Calculated properties

According to DFT (r2SCAN), GdRhTe (#62) has a volume of 21.9 Å3/atom.
At the DFT (r2SCAN) level, ScMgNi2Ge2 (#11) (no spin) shows a volume of 15.1 Å3/atom.
At the DFT (r2SCAN) level, CsYW2O8 (#15) shows a volume of 13.8 Å3/atom.
At the DFT (r2SCAN) level, Hf6CN5 (#12) shows a volume of 11.7 Å3/atom.
At the DFT (r2SCAN) level, orthorhombic-I zirconia shows a volume of 11.3 Å3/atom. Experiment gives ZrO2 (P21/c) a volume of 11.72 Å³/atom (diffraction).
At the r2SCAN+rVV10 level, Sb2TeS2 (#62) shows a volume of 27.1 Å3/atom.
At the DFT (r2SCAN) level, LaAu2In4 (Pnma) shows a volume of 23.5 Å3/atom. Measurements on it find a volume of 22.74 Å³/atom (293 K, diffraction).
According to DFT (r2SCAN), CaRh3Ge2 (P6/mmm) has a volume of 17.0 Å3/atom.
At the r2SCAN+rVV10 level, Sc6Se2S (#162) shows a volume of 21.8 Å3/atom.
At the DFT (r2SCAN) level, ZnInGeAs3 (#8) shows a volume of 24.5 Å3/atom.
According to r2SCAN+rVV10, In2AlAsSe3 (#8) has a volume of 27.2 Å3/atom.
At the r2SCANh level, Pb8Zr4Ti3GeO24 (I4mm) shows a volume of 13.2 Å3/atom.
At the DFT (r2SCAN) level, Cu2GeS3 (Imm2) shows a volume of 18.4 Å3/atom.
At the DFT (r2SCAN) level, Cs3Bi7Se12 (#8) shows a volume of 33.9 Å3/atom. Measurements on Cs3Bi7Se12 (Cm) find a volume of 33.29 Å³/atom (293 K, diffraction).
According to DFT (r2SCAN), HfZr2Ni4Sb4 (#121) has a volume of 20.0 Å3/atom.
According to DFT (r2SCAN), Mg2Ga2Se5 (#164) has a volume of 23.8 Å3/atom.
At the DFT (r2SCAN) level, Nb4GaAlC2 (#187) shows a volume of 14.5 Å3/atom.
At the DFT (r2SCAN) level, NaAc3Pt8 (#160) shows a volume of 20.4 Å3/atom.
At the DFT (r2SCAN) level, KAg3Mn(CN)6 (P312) shows a volume of 19.1 Å3/atom. In the lab, it shows a volume of 19.88 Å³/atom (293 K, diffraction).
At the DFT (r2SCAN) level, ThCr2Si2-type YIr2Si2 shows a volume of 16.4 Å3/atom. Experiment gives YIr2Si2 (P4/nmm) a volume of 16.12 Å³/atom (293 K, diffraction).
At the r2SCAN+rVV10 level, Nd2RhGe3 (#25) shows a volume of 21.7 Å3/atom.
At the DFT (r2SCAN) level, DyHf4N6 (Cmcm) shows a volume of 12.4 Å3/atom.
At the DFT (r2SCAN) level, Pd14Ru2OTe16 (#38) (no spin) shows a volume of 21.3 Å3/atom.
According to DFT (r2SCAN), Sc5Ni4Ge6 (#71) has a volume of 16.1 Å3/atom.
At the DFT (r2SCAN) level, Sc3IrAl3Si2 (#189) shows a volume of 17.0 Å3/atom.
At the r2SCAN+rVV10 level, Y2GaSn (Amm2) shows a volume of 25.4 Å3/atom.
According to DFT (r2SCAN), half-Heusler LiMgP (F-43m) has a volume of 17.9 Å3/atom.
At the r2SCAN+U level, bunsenite (nickel oxide) shows a volume of 9.2 Å3/atom. As measured, it has a volume of 9.08 Å³/atom (diffraction).
At the r2SCANh level, Be15SnSe8S8 (#42) shows a volume of 16.6 Å3/atom.
According to DFT (r2SCAN), LaSnO (#129) has a volume of 24.4 Å3/atom.
According to r2SCAN+rVV10, AgSbTe (#62) has a volume of 32.6 Å3/atom.
At the hybrid DFT (HSE06) level, Sc2Mo3O12 (Pbcn) shows a volume of 18.4 Å3/atom.